DFT results

Compound; Space group; System; experiment; Theory; Volume [Å³ per atom]
Cu2O; Pn-3m, No. 224; under an applied pressure of 4 GPa; Cu2O (Pn-3m) at ambient pressure: volume 12.96 Å³/atom (diffraction); SevenNet-l3i5 (machine-learned potential); 12.6
RbN3; P4/mmm, No. 123; under an applied pressure of 12 GPa; -; GGA-PBEsol; 14.3
D022 VAl3; -; uniaxial [110] strain of +4.5%; -; LDA; 14.4
cubic ZrN; -; uniaxial [110] strain of +1%; unstrained ZrN (Fm-3m): volume 11.99 Å³/atom (diffraction); r²SCAN; 12.1
KTaO3; Pm-3m; +2% biaxial strain in the (001) plane; unstrained KTaO3 (Pm-3m): volume 12.69 Å³/atom (298 K, diffraction); PET-OMAD-S+D3(BJ) (machine-learned potential); 12.9
B20 RuSi; -; -; -; GGA-PBE; 13.3
TaN; P-62m; -; volume 11.34 Å³/atom (diffraction); SevenNet-l3i5 (machine-learned potential); 11.6
TiSiO4; I-4m2; -1.2% uniaxial strain along [110]; -; PET-OMat-S (machine-learned potential); 10.3
defect chalcopyrite ZnGa2S4; -; -; -; GGA-PBE; 21.6
BaO; P63/mmc, No. 194; -; -; GGA-PBEsol; 24.1
alpha-Sc; -; under an applied pressure of 3 GPa; Sc (P63/mmc) at ambient pressure: volume 25.00 Å³/atom (diffraction); r²SCAN; 23.7
MoSi2-type OsAl2; -; -; -; PET-OMAD-S (machine-learned potential); 13.8
TaW2Nb; F-43m, No. 216; -; -; GGA-PBEsol; 16.5
AlBP2; P-4m2; -; -; PET-OMat-S (machine-learned potential); 16.0
B2 MgAg; Pm-3m; -; volume 18.16 Å³/atom (diffraction); optB88-vdW; 18.3
Sc2AlN3; P-3m1, No. 164; -; -; LDA; 9.9